Computed values

crystal, space group, system, theory, remark, result, measured
Ir3InB, R-3m, -, MACE-MPA-0 (machine-learned potential), -, bulk modulus K 187 GPa, -
HgMnCl6, C2/m, -, rev-vdW-DF2, -, formation energy per atom -0.83 eV per atom, -
NiPtAl2, P4/mmm, -, vdW-DF2, -, volume per atom 14.4 Å^3/atom, -
MnCo2In, Fm-3m, -, OFR2, -, average DOS within approximately ±0.2 eV of the Fermi level 0.850 states/eV per atom; average electron speed at the Fermi level 2.179 10⁵ m/s; spin polarization ratio near the Fermi energy 13.25 %; maximum atom-resolved spin moment 3.020 μB, -
Mn3Sn, Pm-3n, -, DFT (PBEsol), not the ground state, volume per atom 13.1 Å^3/atom, Mn3Sn (P63/mmc): volume = 15.77 Å³/atom (diffraction)
SnClF3, Cmcm, at 3 GPa, r2SCAN+D3(BJ), -, theoretical E_g 2.76 eV, -
In3AuAl2Sb6, Pmm2, -, r2SCAN meta-GGA, -, average DOS within approximately ±0.4 eV of the Fermi level 0.343 states/eV per atom, -
Nb4Mo2Si3Ge, Immm, -, DFT (PBEsol), -, average DOS within approximately ±0.4 eV of the Fermi level 0.634 states/eV per atom; energy per atom referenced to the Amm2 atomic arrangement -0.875 meV per atom, -
Hf3V, Cmcm, -, PET-OMat-S (machine-learned potential), -, volume per atom 20.3 Å^3/atom, -
Cd2SSe, P3m1, -, Stillinger-Weber (force field), -, volume per atom 26.2 Å^3/atom, -
Zr2WSi2, P4/mbm, (001) in-plane biaxial strain of +2.4%, DFT (PBEsol), -, average DOS within approximately ±0.2 eV of the Fermi level 0.337 states/eV per atom; total energy per atom referenced to zero strain 19.89 meV per atom; half-trace of the in-plane stress tensor (compression negative) 7.892 GPa, -
Y2Ni6AlTl3, C2/m, -, MS0, -, average DOS within approximately ±0.4 eV of the Fermi level 0.820 states/eV per atom, -
beta-iron disilicide, -, -, TASK, doubtful: the result may owe much to the strain of another method's geometry, hole conductivity effective mass (directional harmonic mean) 0.907 m_e, hole mass = 0.9 m_e (multi-band fit to Udono's measured conductivity)
MnNb2S4Se2, P3m1, "AFM, alternating (10-10) planes", HSE06 hybrid DFT, doubtful, total magnetic moment per atom 0.00 μB/atom, -
HfTiVTa2C5, Pm, -, r2SCAN+SOC, -, average DOS within approximately ±0.4 eV of the Fermi level 0.312 states/eV per atom, -
Pb4HgS3Se2, I4/mmm, -, DFT (PBEsol), -, bulk modulus K 51 GPa, -